Computed values

compound & space group & case & theory & remark & result & observed \\
\hline
Mg2In3AlO8 & R-3m & - & DFT-PBEsol & - & lowest optical phonon frequency at Γ (imaginary shown as negative) 84.68 cm-1; mean high-frequency relative permittivity 3.856; lattice thermal conductivity at room temperature, averaged over x, y and z 16.03 W/(m K); lattice thermal conductivity κ$_{⊥}$ (normal to c) at room temperature 16.07 W/(m K); c-axis component of the lattice thermal conductivity tensor at room temperature 15.96 W/(m K); average lattice thermal conductivity of the isotopically pure crystal at room temperature 16.09 W/(m K) & - \\
Cd2MgSeSTe & Cm & +3% biaxial strain in the (001) plane & PET-OMat-S+D3(BJ) (machine-learned potential) & - & cell volume per atom 29.0 Å³/atom & - \\
trigonal Ta$_{4}$Si$_{2}$CN & P-3m1, no. 164 & - & DFT-PBEsol & - & electronic DOS in a window of about ±0.2 eV centered on the Fermi energy 0.369 states/eV per atom; polycrystalline shear modulus in the Voigt-Reuss-Hill approximation 103.2 GPa; aggregate Young's modulus Y (VRH) 271.0 GPa; elastic stiffness constant C$_{11}$ 311.0 GPa; elastic stiffness constant C$_{12}$ 180.3 GPa; elastic stiffness constant C$_{13}$ 211.9 GPa & - \\
rhombohedral Rb$_{2}$K$_{2}$CdP$_{2}$ & R-3m, no. 166 & - & PET-OMat-S (machine-learned potential) & without LO-TO splitting & highest phonon wavenumber at q = 0 (without LO–TO splitting) 324 cm-1 & - \\
MoAg2 & R-3m & - & EAM (force field) & - & K$_{0}$ 107 GPa & - \\
hexagonal TiS$_{2}$ & P6$_{3}$mc, no. 186 & +1.6% biaxial strain in the (0001) plane & r2SCAN+D3(BJ) & - & strain perpendicular to the (0001) plane -0.770 % & - \\
tetragonal Ga$_{2}$AlP$_{3}$ & I-4m2, no. 119 & +3% biaxial strain in the (001) plane & TASK & - & calculated smallest direct gap 2.072 eV & - \\
trigonal BaTiNb$_{2}$O$_{8}$ & P-3m1, no. 164 & - & DFT-PBEsol & - & lowest optical phonon frequency at Γ (imaginary shown as negative) -38.17 cm-1; mean high-frequency relative permittivity 4.228; polarization-averaged long-wavelength refractive index 2.056; Δn (n$_{e}$ − n$_{o}$) -0.074 & - \\
TeO2 & Fdd2 & +2% uniaxial strain along [010], other dimensions held & SOGGA & doubtful: it relaxed to a cell whose proportions differ from the given one's by over 8% & calculated smallest direct gap 3.663 eV & unstrained TeO2 (alpha-TeO2 (paratellurite), P41212): smallest direct gap = 3.79 eV (powder, diffuse reflectance spectroscopy) \\
D019 Ti$_{3}$In & - & - & HSE03 & - & cell volume per atom 17.9 Å³/atom & - \\
η-Ti$_{3}$N$_{2}$ & - & at 10 GPa & HSE12 & - & cell volume per atom 10.5 Å³/atom & - \\
rhombohedral MgCd$_{6}$Se$_{5}$Te$_{2}$ & R3m, no. 160 & - & DFT-r2SCAN & - & volumetric mass density 5.278 g/cm³; average distance from each atom to its closest neighbor 2.671 angstrom; cell parameter a 4.412 angstrom; lattice parameter c 75.51 angstrom; average Cd-site bond length (4 nearest neighbors) 2.702 angstrom & - \\
VGe2 & P6222 & - & r2SCAN+rVV10 & - & electronic DOS in a window of about ±0.4 eV centered on the Fermi energy 0.494 states/eV per atom & - \\
triclinic RbMgAsBr$_{3}$Cl$_{3}$ & P1, no. 1 & - & DFT-HSE06 & - & formation energy from the elements -1.33 eV per atom & - \\
wurtzite MgSe & P63mc & - & DFT-HSE06 & - & calculated smallest direct gap 3.640 eV & MgSe (zinc blende, F-43m): band gap = 4.05 eV (300 K) \\
cubic Rb$_{2}$KIrO$_{6}$ & Fm-3m, no. 225 & - & MS0 & doubtful & m$_{h}$* (harmonic average over directions) 4.438 m_e & - \\
monoclinic In$_{4}$As$_{2}$NP & Cm, no. 8 & - & DFT (LDA) & - & highest Γ-point phonon frequency of the simulation cell 465.1 cm-1; mixing energy relative to In$_{4}$N$_{3}$P and In$_{4}$As$_{3}$P in the Cm structure 84.62 meV/atom & - \\
geikielite (MgTiO$_{3}$) & R-3, no. 148 & -1.2% uniaxial strain along [1-100] & DFT-PBEsol & - & cell volume per atom 10.2 Å³/atom & unstrained MgTiO3 (R-3): volume = 10.25 Å³/atom (diffraction) \\
Ba2LaRuO6 & R-3 & +2% uniaxial strain along [0001] & DFT-PBEsol & not the ground state & lowest optical phonon frequency at Γ (imaginary shown as negative) -36.65 cm-1 & - \\
monoclinic ScIn$_{2}$AlO$_{6}$ & C2/m, no. 12 & - & DFT-HSE06 & - & electron band mass 0.33 m_e & - \\
delafossite CuFeO2 & R-3m & - & DFT-HSE06 & - & net magnetization 1.25 μ_B/atom & saturation moment per atom = 1.25 μB (delafossite, rhombohedral, powder, in a saturating field, 8 K, pulsed-field magnetization) \\
trigonal HfZrSe$_{3}$Te & P3m1, no. 156 & +2% biaxial strain in the (0001) plane & r2SCAN+rVV10 & - & cell parameter a 3.897 angstrom; lattice parameter c 12.57 angstrom; volumetric mass density 6.370 g/cm³; average distance from each atom to its closest neighbor 2.731 angstrom; smallest first-neighbour distance of selenium 2.674 angstrom; longest Se bond length in the first coordination shell 2.716 angstrom & - \\
rhombohedral MnFe$_{2}$Zn$_{4}$ & R-3m, no. 166 & - & DFT-r2SCAN & - & lowest optical phonon frequency at Γ (imaginary shown as negative) 53.22 cm-1 & - \\
rhombohedral LiBrF$_{2}$ & R-3m, no. 166 & - & DFT-PBEsol & - & lowest optical phonon frequency at Γ (imaginary shown as negative) 61.37 cm-1 & - \\